Computed values

Ba3CaTi4O10 (I4/mmm), on the lattice of Ba3EuTi4O10; r2SCAN; Poisson's ratio νH in the Hill approximation 0.285; longitudinal sound velocity vl (polycrystalline) 6.402 km/s; transverse acoustic velocity vT in polycrystalline form 3.510 km/s; θD from elastic constants 482.2 K
Pb2AlNbO6 (Fm-3m, #225), in the unit cell of Ba2AlNbO6; vdW-DF2; Poisson's ratio νH in the Hill approximation 0.280; longitudinal sound velocity vl (polycrystalline) 5.286 km/s; transverse acoustic velocity vT in polycrystalline form 2.924 km/s; θD from elastic constants 406.6 K
LiZrRhSn (F-43m, #216); r2SCAN; Poisson's ratio νH in the Hill approximation 0.277; longitudinal sound velocity vl (polycrystalline) 5.367 km/s; transverse acoustic velocity vT in polycrystalline form 2.983 km/s; θD from elastic constants 386.3 K
Lu2Ni2O7 (Fd-3m, #227); HSE06 (remark: doubtful: two programs disagree under PBEsol); Poisson's ratio νH in the Hill approximation 0.251; longitudinal sound velocity vl (polycrystalline) 6.861 km/s
Hf4GaS8 (F-43m), on the lattice of Ti4GaS8; r2SCAN; Poisson's ratio νH in the Hill approximation 0.352; longitudinal sound velocity vl (polycrystalline) 4.811 km/s; transverse acoustic velocity vT in polycrystalline form 2.300 km/s; θD from elastic constants 288.2 K
KCaHgSb (P-43m, #215), in the unit cell of KBaHgSb; r2SCAN; Poisson's ratio νH in the Hill approximation 0.176; longitudinal sound velocity vl (polycrystalline) 2.405 km/s; transverse acoustic velocity vT in polycrystalline form 1.508 km/s; θD from elastic constants 149.1 K
monoclinic NaHO (P21/m); PBEsol (remark: doubtful); Poisson's ratio νH in the Hill approximation 0.262; transverse acoustic velocity vT in polycrystalline form 2.791 km/s
Ta6PtAl (Pm-3, #200), in the unit cell of V6PtAl; r2SCAN; Poisson's ratio νH in the Hill approximation 0.345; longitudinal sound velocity vl (polycrystalline) 6.070 km/s; transverse acoustic velocity vT in polycrystalline form 2.951 km/s; θD from elastic constants 413.0 K
Sr3NiO (Pm-3m, #221); LDA+U; Poisson's ratio νH in the Hill approximation 0.285; longitudinal sound velocity vl (polycrystalline) 4.213 km/s; transverse acoustic velocity vT in polycrystalline form 2.311 km/s; θD from elastic constants 266.1 K
AuSbAs (P2_13, #198), in the unit cell of AuBiAs; r2SCAN; Poisson's ratio νH in the Hill approximation 0.327; longitudinal sound velocity vl (polycrystalline) 3.370 km/s; transverse acoustic velocity vT in polycrystalline form 1.709 km/s; θD from elastic constants 197.5 K
A15 V3Sn; PBEsol; Poisson's ratio νH in the Hill approximation 0.472
Mg6WO8 (Fm-3m, #225); PBEsol; Poisson's ratio νH in the Hill approximation 0.222; longitudinal sound velocity vl (polycrystalline) 7.266 km/s; transverse acoustic velocity vT in polycrystalline form 4.346 km/s; θD from elastic constants 660.2 K
TlNiF3 (Pm-3m, #221), in the unit cell of TlPdF3; PBEsol; Poisson's ratio νH in the Hill approximation 0.279; longitudinal sound velocity vl (polycrystalline) 3.279 km/s; transverse acoustic velocity vT in polycrystalline form 1.816 km/s; θD from elastic constants 242.2 K
Sr3Al (P4/mmm, #123); HSE06 (remark: doubtful); Poisson's ratio νH in the Hill approximation 0.220
SrSnS3 (Pm-3m, #221); r2SCAN; Poisson's ratio νH in the Hill approximation 0.279; longitudinal sound velocity vl (polycrystalline) 5.142 km/s; transverse acoustic velocity vT in polycrystalline form 2.847 km/s; θD from elastic constants 322.6 K
YIn3N4 (Pm-3m, #221); PBEsol; Poisson's ratio νH in the Hill approximation 0.245; longitudinal sound velocity vl (polycrystalline) 6.314 km/s; transverse acoustic velocity vT in polycrystalline form 3.667 km/s; θD from elastic constants 514.7 K
rock-salt ScSb (Fm-3m); r2SCAN; Poisson's ratio νH in the Hill approximation 0.257; longitudinal sound velocity vl (polycrystalline) 4.795 km/s; transverse acoustic velocity vT in polycrystalline form 2.742 km/s; θD from elastic constants 308.4 K
cubic TiC; BLYP; Poisson's ratio νH in the Hill approximation 0.208; longitudinal sound velocity vl (polycrystalline) 9.797 km/s; transverse acoustic velocity vT in polycrystalline form 5.948 km/s; θD from elastic constants 890.9 K [measured: Poisson's ratio = 0.19, longitudinal speed of sound = 10.12 km/s (ceramic, ultrasonic pulse-echo), transverse speed of sound = 6.1 km/s (ceramic, 96% dense, pulse-echo ultrasonic), Debye temperature = 940 K (from elastic constants, per gram-atom basis, average or preferred value)]
Ba6SnO8 (Fm-3m, #225); N12; Poisson's ratio νH in the Hill approximation 0.292; longitudinal sound velocity vl (polycrystalline) 4.687 km/s; transverse acoustic velocity vT in polycrystalline form 2.540 km/s; θD from elastic constants 308.7 K
TaMo2 (Fd-3m, #227); LDA; Poisson's ratio νH in the Hill approximation 0.409; longitudinal sound velocity vl (polycrystalline) 5.099 km/s; transverse acoustic velocity vT in polycrystalline form 2.005 km/s; θD from elastic constants 266.4 K
GaBiS2 (C2/c, #15); MACE-MPA-0 (machine-learned potential); Poisson's ratio νH in the Hill approximation 0.362; longitudinal sound velocity vl (polycrystalline) 4.096 km/s; transverse acoustic velocity vT in polycrystalline form 1.904 km/s; θD from elastic constants 223.6 K
Sn3MgS4 (Pm-3m, #221); PBEsol; Poisson's ratio νH in the Hill approximation 0.279; longitudinal sound velocity vl (polycrystalline) 4.759 km/s; transverse acoustic velocity vT in polycrystalline form 2.634 km/s; θD from elastic constants 309.9 K
K2ZrTaS6 (Fm-3m, #225); N12; Poisson's ratio νH in the Hill approximation 0.285; longitudinal sound velocity vl (polycrystalline) 5.798 km/s; transverse acoustic velocity vT in polycrystalline form 3.178 km/s; θD from elastic constants 369.6 K
Y3FeIn (Pm-3m, #221); r2SCAN; Poisson's ratio νH in the Hill approximation 0.278; longitudinal sound velocity vl (polycrystalline) 4.119 km/s; transverse acoustic velocity vT in polycrystalline form 2.284 km/s; θD from elastic constants 252.8 K
Li2BeSn (F-43m); r2SCAN; Poisson's ratio νH in the Hill approximation 0.148; longitudinal sound velocity vl (polycrystalline) 5.402 km/s; transverse acoustic velocity vT in polycrystalline form 3.471 km/s; θD from elastic constants 461.0 K
MgNi2 (Fd-3m, #227); PBEsol; Poisson's ratio νH in the Hill approximation 0.280; longitudinal sound velocity vl (polycrystalline) 6.207 km/s; transverse acoustic velocity vT in polycrystalline form 3.432 km/s; θD from elastic constants 488.2 K
cubic CsHgCl3 (Pm-3m); r2SCAN; Poisson's ratio νH in the Hill approximation 0.332; longitudinal sound velocity vl (polycrystalline) 3.279 km/s; transverse acoustic velocity vT in polycrystalline form 1.645 km/s; θD from elastic constants 176.2 K
cubic CaSiO3 perovskite (Pm-3m, #221); WC; Poisson's ratio νH in the Hill approximation 0.216; longitudinal sound velocity vl (polycrystalline) 10.30 km/s; transverse acoustic velocity vT in polycrystalline form 6.194 km/s; θD from elastic constants 975.1 K [measured: CaSiO3 (wollastonite, P-1): longitudinal speed of sound = 7.48 km/s, transverse speed of sound = 4.26 km/s, Debye temperature = 594 K (from elastic constants)]
PbSnS3 (Pm-3m), at 12 GPa; PBEsol; Poisson's ratio νH in the Hill approximation 0.325; longitudinal sound velocity vl (polycrystalline) 5.170 km/s; transverse acoustic velocity vT in polycrystalline form 2.635 km/s; θD from elastic constants 317.4 K
double perovskite Ba2CdWO6; HSE06; Poisson's ratio νH in the Hill approximation 0.305; longitudinal sound velocity vl (polycrystalline) 5.252 km/s; transverse acoustic velocity vT in polycrystalline form 2.784 km/s; θD from elastic constants 379.3 K
MnWP2 (P6_3/mmc, #194); PBEsol; Poisson's ratio νH in the Hill approximation 0.232; longitudinal sound velocity vl (polycrystalline) 6.430 km/s; transverse acoustic velocity vT in polycrystalline form 3.797 km/s; θD from elastic constants 530.5 K
Sc3TlO (Pm-3m); r2SCAN; Poisson's ratio νH in the Hill approximation 0.240; longitudinal sound velocity vl (polycrystalline) 5.423 km/s; transverse acoustic velocity vT in polycrystalline form 3.171 km/s; θD from elastic constants 402.9 K